Simulation summary

At the PET-OMat-S (machine-learned potential) level, RuSi2 in Fm-3m shows a V/N of 15.3 Å³/atom.
At the r2SCAN+D3(BJ) level, wurtzite CdTe in P63mc (started as wurtzite) shows a V/N of 34.4 Å³/atom. Measurements on CdTe (F-43m) find a volume of 34.01 Å³/atom (diffraction).
At the PBE+U level, Li2SrV2O7 in Cmcm shows a V/N of 10.7 Å³/atom.
At the SevenNet-l3i5+D3(BJ) (machine-learned potential) level, ordered Ge0.5Si0.5O2 in P2 shows a V/N of 13.1 Å³/atom.